DFT results

V3TiO9 (space group Cc, No. 9) was studied in HSE, where its optical permittivity ε_opt equals 4.65, its optical refractive index equals 2.16, its birefringence equals 0.072, its reflectance in the transparent region below the gap equals 0.134 and its electronic contribution to the polarizability equals 26.3 Å³ per formula unit.
YInB2O6 (space group R-3, No. 148) was studied in r²SCAN, where its optical permittivity ε_opt equals 3.30, its ε_ion equals 7.80, its optical refractive index equals 1.82, its birefringence equals 0.091, its reflectance in the transparent region below the gap equals 0.084 and its electronic contribution to the polarizability equals 11.6 Å³ per formula unit.
Ca2AlNbO6 (space group P21/c) was studied in HSE, where its optical permittivity ε_opt equals 4.01, its optical refractive index equals 2.00, its birefringence equals 0.014, its reflectance in the transparent region below the gap equals 0.112 and its electronic contribution to the polarizability equals 13.2 Å³ per formula unit.
YCrTeO6 (space group P-31c) was studied in r²SCAN+U and HSE06, where its optical permittivity ε_opt equals 3.79, its ε_ion equals 8.02, its optical refractive index equals 1.95, its birefringence equals 0.154, its reflectance in the transparent region below the gap equals 0.103 and its electronic contribution to the polarizability equals 12.7 Å³ per formula unit.
hexagonal GdO3H3 was studied in r²SCAN and HSE06, where its optical permittivity ε_opt equals 3.08, its optical refractive index equals 1.75, its birefringence equals 0.053, its reflectance in the transparent region below the gap equals 0.075, its electronic contribution to the polarizability equals 6.13 Å³ per formula unit and its frequency of the highest polar LO mode equals 3802 1/cm.
Within HSE, ScSbO4 (space group Cmmm, No. 65) is found to have an optical permittivity ε_opt of 3.90, an optical refractive index of 1.97, a birefringence of 0.183, a reflectance in the transparent region below the gap of 0.107 and an electronic contribution to the polarizability of 8.35 Å³ per formula unit.
Au2CuPS4 (space group P1, No. 1) was studied in HSE, where its optical permittivity ε_opt equals 7.11, its optical refractive index equals 2.67, its birefringence equals 0.190, its reflectance in the transparent region below the gap equals 0.207 and its electronic contribution to the polarizability equals 26.2 Å³ per formula unit.
CuGd2KS4 (space group Cmcm, No. 63) was studied in HSE, where its optical permittivity ε_opt equals 5.44, its optical refractive index equals 2.33, its birefringence equals 0.185, its reflectance in the transparent region below the gap equals 0.160 and its electronic contribution to the polarizability equals 26.6 Å³ per formula unit.
Within HSE, Ag2SrTeSe (space group P3m1, No. 156) is found to have an optical permittivity ε_opt of 7.04, an optical refractive index of 2.65, a birefringence of 0.029, a reflectance in the transparent region below the gap of 0.205 and an electronic contribution to the polarizability of 21.2 Å³ per formula unit.
Within HSE, SrInBF6 (space group P1, No. 1) is found to have an optical permittivity ε_opt of 2.32, an optical refractive index of 1.52, a birefringence of 0.046, a reflectance in the transparent region below the gap of 0.043 and an electronic contribution to the polarizability of 11.0 Å³ per formula unit.
Within HSE, AgLaOSe (space group P4/nmm, No. 129) is found to have an optical permittivity ε_opt of 6.34, an optical refractive index of 2.52, a birefringence of 0.075, a reflectance in the transparent region below the gap of 0.186 and an electronic contribution to the polarizability of 12.3 Å³ per formula unit.
Within r²SCAN and r²SCAN+rVV10, InAsS3 (space group Pnma, No. 62) is found to have an optical permittivity ε_opt of 7.89, an ε_ion of 10.9, an optical refractive index of 2.81, a birefringence of 0.525, a reflectance in the transparent region below the gap of 0.225 and an electronic contribution to the polarizability of 19.2 Å³ per formula unit.
GaCoCuO4 (space group Imma, No. 74) was studied in HSE, where its optical permittivity ε_opt equals 6.94, its optical refractive index equals 2.63, its birefringence equals 0.236, its reflectance in the transparent region below the gap equals 0.202 and its electronic contribution to the polarizability equals 11.4 Å³ per formula unit.
Within r²SCAN and r²SCAN+rVV10, Li2C2N8·2H2O (space group P-1) is found to have an optical permittivity ε_opt of 2.52, an ε_ion of 1.27, an optical refractive index of 1.59, a birefringence of 0.286, a reflectance in the transparent region below the gap of 0.051 and an electronic contribution to the polarizability of 14.1 Å³ per formula unit.
LiNb3O8 (space group Cm) was studied in r²SCAN, where its optical permittivity ε_opt equals 4.52, its ε_ion equals 24.4, its optical refractive index equals 2.13, its birefringence equals 0.157, its reflectance in the transparent region below the gap equals 0.130 and its electronic contribution to the polarizability equals 20.6 Å³ per formula unit.
Within r²SCAN and r²SCAN+rVV10, Al2SrTe2Se2 (space group Cccm, No. 66) is found to have an optical permittivity ε_opt of 5.68, an ε_ion of 5.24, an optical refractive index of 2.38, a birefringence of 0.311, a reflectance in the transparent region below the gap of 0.167 and an electronic contribution to the polarizability of 30.7 Å³ per formula unit.
Within HSE, Si2Se3S (space group Cm, No. 8) is found to have an optical permittivity ε_opt of 4.44, an optical refractive index of 2.11, a birefringence of 0.425, a reflectance in the transparent region below the gap of 0.127 and an electronic contribution to the polarizability of 20.8 Å³ per formula unit.
K4Fe3F12 (space group C2/m) was studied in HSE, where its optical permittivity ε_opt equals 2.26, its optical refractive index equals 1.50, its birefringence equals 0.020, its reflectance in the transparent region below the gap equals 0.040 and its electronic contribution to the polarizability equals 18.8 Å³ per formula unit.
RhMgF6 (space group P312, No. 149) was studied in r²SCAN and HSE06, where its optical permittivity ε_opt equals 2.63, its ε_ion equals 2.90, its optical refractive index equals 1.62, its birefringence equals 0.022, its reflectance in the transparent region below the gap equals 0.056 and its electronic contribution to the polarizability equals 7.80 Å³ per formula unit.
Within HSE, PbTe (space group P63/mmc) is found to have an optical permittivity ε_opt of 17.3, an optical refractive index of 4.16, a birefringence of 0.530, a reflectance in the transparent region below the gap of 0.375 and an electronic contribution to the polarizability of 14.0 Å³ per formula unit. As measured, PbTe (Fm-3m) has an electronic permittivity of 32.8 and a refractive index of 5.5 (infrared, over 3.5-40 um).
RuAg2BaF8 (space group P2/m, No. 10) was studied in HSE, where its optical permittivity ε_opt equals 2.72, its optical refractive index equals 1.65, its birefringence equals 0.064, its reflectance in the transparent region below the gap equals 0.060 and its electronic contribution to the polarizability equals 16.4 Å³ per formula unit.
InTeBr (space group P21/c) was studied in r²SCAN and r²SCAN+rVV10, where its optical permittivity ε_opt equals 5.80, its ε_ion equals 4.51, its optical refractive index equals 2.41, its birefringence equals 0.388, its reflectance in the transparent region below the gap equals 0.171 and its electronic contribution to the polarizability equals 15.3 Å³ per formula unit.
AlAgSiSe4 (space group I-4, No. 82) was studied in r²SCAN and r²SCAN+rVV10, where its optical permittivity ε_opt equals 5.97, its ε_ion equals 2.26, its optical refractive index equals 2.44, its birefringence equals 0.010, its reflectance in the transparent region below the gap equals 0.176 and its electronic contribution to the polarizability equals 26.0 Å³ per formula unit.
Within HSE, Al2RuTi (space group F-43m, No. 216) is found to have an optical permittivity ε_opt of 23.6, an optical refractive index of 4.86, a birefringence of 0.000, a reflectance in the transparent region below the gap of 0.434 and an electronic contribution to the polarizability of 12.1 Å³ per formula unit.
Sc7V9O24 (space group P1) was studied in HSE, where its optical permittivity ε_opt equals 4.49, its optical refractive index equals 2.12, its birefringence equals 0.030, its reflectance in the transparent region below the gap equals 0.129 and its electronic contribution to the polarizability equals 56.8 Å³ per formula unit.
Within HSE, NH4MnPO4·H2O (space group Pmn21) is found to have an optical permittivity ε_opt of 2.56, an optical refractive index of 1.60, a birefringence of 0.041, a reflectance in the transparent region below the gap of 0.053 and an electronic contribution to the polarizability of 9.91 Å³ per formula unit.
Ba2GeAs2 (space group P21/c) was studied in r²SCAN and r²SCAN+rVV10, where its optical permittivity ε_opt equals 10.2, its ε_ion equals 6.66, its optical refractive index equals 3.19, its birefringence equals 0.270, its reflectance in the transparent region below the gap equals 0.273 and its electronic contribution to the polarizability equals 28.0 Å³ per formula unit.
Within HSE, MnCoLa2O6 (space group R-3, No. 148) is found to have an optical permittivity ε_opt of 5.93, an optical refractive index of 2.44, a birefringence of 0.046, a reflectance in the transparent region below the gap of 0.175 and an electronic contribution to the polarizability of 17.5 Å³ per formula unit. As measured, MnCoLa2O6 (monoclinic ordered double perovskite, P21/c) has an electronic permittivity of 4.9 (ceramic, 300 K, infrared reflectivity fit).
Within HSE, ZnAs2 (space group I4122, No. 98) is found to have an optical permittivity ε_opt of 13.3, an optical refractive index of 3.64, a birefringence of 0.145, a reflectance in the transparent region below the gap of 0.324 and an electronic contribution to the polarizability of 12.4 Å³ per formula unit.
rocksalt MnO was studied in HSE, where its optical permittivity ε_opt equals 4.60, its optical refractive index equals 2.15, its birefringence equals 0.000, its reflectance in the transparent region below the gap equals 0.133 and its electronic contribution to the polarizability equals 2.85 Å³ per formula unit. Experiment gives it an electronic permittivity of 4.95 (NaCl type, infrared reflectivity oscillator fit) and a refractive index of 2.2 (manganosite, at 589 nm).
Co3O5B ludwigite was studied in HSE, where its optical permittivity ε_opt equals 4.81, its optical refractive index equals 2.19, its birefringence equals 0.128, its reflectance in the transparent region below the gap equals 0.140 and its electronic contribution to the polarizability equals 11.1 Å³ per formula unit.
CaTl2O4 (space group Cmcm, No. 63) was studied in r²SCAN (remark: has imaginary modes), where its optical permittivity ε_opt equals 6.01, its optical refractive index equals 2.45, its birefringence equals 0.040, its reflectance in the transparent region below the gap equals 0.177, its electronic contribution to the polarizability equals 14.5 Å³ per formula unit and its frequency of the highest polar LO mode equals 569 1/cm.